When unstrained Co2B (Al2Cu type, I4/mcm) is measured, the saturation moment per atom is 0.507 μB (bulk magnetic measurements). When Co2B (space group I4/mcm) (+1.6% biaxial strain in the (001) plane, other dimensions held) is calculated with AM05+SOC, the total magnetic moment per atom is 0.68 Bohr magnetons per atom.
We ran SCAN+rVV10 on half-Heusler ScPtSb (-1% biaxial strain in the (110) plane) and found that its E(ε) − E(0) is 3.622 meV per atom and its avg. in-plane stress (+ = tension) is -2.546 GPa.
When CsPdCl3 (space group #12) is calculated with PBEsol, the formation energy is -1.17 eV per atom.
When In2Ga2As3Sb (space group P3m1) is calculated with optB88-vdW, the volume is 28.8 Å³/atom.
When TiPd3Au2 (space group Cmmm) is calculated with r2SCAN, the volume is 15.7 Å³/atom.
We ran SevenNet-0 (machine-learned potential) on SnSiC (space group #164) (+3% uniaxial strain along [1-100]) and found that its E(ε) − E(0) is 2.873 meV per atom and its uniaxial normal stress (compression negative) is 1.544 GPa.
When LiCaAs (space group #129) is calculated with PBEsol, the volume is 27.4 Å³/atom.
We ran r2SCAN+rVV10+SOC on Ag2SnGeCl6 (space group #146) and found that its formation energy is -0.88 eV per atom.
When CaAu2P (space group #8) is calculated with PBEsol (remark: without LO-TO splitting), the highest-frequency Γ mode without LO–TO splitting is 356 cm-1.
We ran HSE12s on TaNi2Cu (space group #119) (on the lattice of ZrNi2Cu) and found that its calculated E_gap is 0.00 eV.
Experiment gives unstrained ScAlO3 (Pnma) a volume of 9.30 Å³/atom (293 K, diffraction). When ScAlO3 (space group #11) (+1.5% biaxial strain in the (100) plane) is calculated with MACE-MPA-0 (machine-learned potential), the volume is 12.4 Å³/atom.
We ran r2SCAN on Ti2RhPtSi2 (space group P-6m2) and found that its volume is 14.2 Å³/atom.